NaAgF2 (space group P21/m), -1% uniaxial strain along [100] | r2SCAN | lowest optical phonon at the zone centre (negative if imaginary) 61.15 cm⁻¹ | mean electronic relative permittivity 2.875 | long-wavelength refractive index (mean over directions) 1.696
CsZnAs (space group P-6m2) | PBEsol | volume 29.8 Å³/atom
Sc2MgZn (space group P4/mmm) | vdW-DF3-opt1 (remark: doubtful) | mean Fermi velocity 1.968 10⁵ m/s
WP4 (space group C2/c) | PET-MAD-S 1.6 (machine-learned potential) | bulk modulus 140 GPa
KLaSe2 (space group R-3m), keeping the RbLaSe2 lattice | PBEsol | mean distance to the nearest neighbour 3.122 Å | mean distance from the K site to its 6 nearest neighbours 3.429 Å
In3GaP4 (space group R3m) | r2SCAN | energy of formation -0.38 eV/atom
YMn2Si2 (space group Fmmm) | r2SCAN+rVV10 | volume 15.7 Å³/atom
Sr2OIBr (space group Ima2), -1.5% (100) biaxial strain | MACE-MPA-0 (machine-learned potential) | energy relative to the unstrained cell 2.302 meV/atom | mean in-plane stress, positive in tension -0.809 GPa
Po3TeSe8 (space group C2) | HSE06+D3(BJ) | theoretical band gap 0.92 eV
Al5P3AsSb (space group R3m) | GFN1-xTB (tight binding) (remark: without LO-TO splitting) | top optical phonon 464 cm-1
CsCaLaCl6 (space group P312) | PBEsol | volume 37.1 Å³/atom
ScGa2Al2N5 (space group R3m), +0.5% (0001) biaxial strain | HSE12 | theoretical smallest direct gap 4.189 eV | energy relative to the unstrained cell 0.776 meV/atom | mean in-plane stress, positive in tension 2.146 GPa
Ru2C (space group Pnnm) | PBEsol | energy of formation 0.28 eV/atom
CaLaAgGa (space group F-43m), keeping the CaLaCuGa lattice | HSEsol | theoretical band gap 0.00 eV
LiSnNO (space group R3m) | B1WC | theoretical band gap 2.11 eV
Ni3Sn (space group I4/mmm) | r2SCAN | resistivity from phonons at 300 K (in the basal plane) 9.577 μΩ cm | resistivity from phonons at 300 K (along c) 4.780 μΩ cm | electron-phonon coupling constant λ 0.146 | electrons' mean free path at 300 K 13.68 nm; vs expt.: Ni3Sn (P63/mmc): resistivity = 6.5 μΩ cm (single crystal, 300 K, resistivity with current along c)